DFT results

hybrid DFT (HSE06) run on Pd2CuSn4 in #166, (10-11) surface plane, 11.0 Å slab finished: work function = 4.40 eV
DFT (PBEsol) run on Ca2AgCu2 in #15, (010) surface plane, 11.1 Å slab finished: work function = 3.16 eV
WC run on NbCu2 in #191, (10-11) surface plane, 10.5 Å slab finished: work function = 4.29 eV
TM run on WIr2Al8 in #71, (001) surface plane, 5.5 Å slab finished: work function = 4.53 eV
v2-sregTM run on BaGa in #139, (100) surface plane, 7.3 Å slab finished: work function = 2.96 eV
DFT (PBEsol) run on Pt4S3Se5, Sb_Pt (site 3 of 4) in a sheet, 1 out of 12 (remark: doubtful) finished: work function = 4.43 eV
hybrid DFT (HSE06) run on Pt3AgCu8, (001) surface slab, film thickness ~13 Å, {111}-oriented with respect to the parent cubic axes, Ni in place of the outermost Cu (remark: doubtful: the cells may differ in a second way, such as a distortion that only some of them made, so their differences needn't come from the stated change) finished: work function = 4.62 eV
hybrid DFT (HSE06) run on VNi3 in Pmmn, (100) surface, 6.1 Å film finished: work function = 4.91 eV
hybrid DFT (HSE06) run on Sc2HfRu3 in #123, (101) surface plane, 9.1 Å slab finished: work function = 3.58 eV
DFT (PBEsol) run on orthorhombic IrSi, (010) surface plane, 8.1 Å slab finished: work function = 4.97 eV [measured: IrSi (Pnma): work function 5.08 eV (photoemission in UHV)]
DFT (PBEsol) run on KCd2Zn2As3 in #166, (11-20) surface plane, 10.5 Å slab finished: work function = 4.07 eV
DFT (LDA) run on Sc3Se2S in #71, (001) surface plane, 17.1 Å slab finished: work function = 3.47 eV
DFT (r2SCAN) run on Pt5Ni4 in #12, (001) surface plane, 7.6 Å slab finished: work function = 4.77 eV
hybrid DFT (HSE06) run on Ta2Se3 in #11, (010) surface plane, 6.7 Å slab finished: work function = 4.79 eV
hybrid DFT (HSE06) run on Sr2SnSb2 in #127, (100) surface plane, 8.2 Å slab finished: work function = 2.65 eV
HSE12s run on Mg4ZrAg5 in #123, (110) surface plane, 8.9 Å slab finished: work function = 3.94 eV